| Compound | System | Functional | Calculated min. direct gap [eV] | experiment |
|---|---|---|---|---|
| α-quartz SiO₂ | at 3 GPa | DFT (PBE) | 6.436 | SiO2 (P42/mnm) at ambient pressure: optical gap 8.75 eV (single crystal, 290 K, optical absorption threshold) |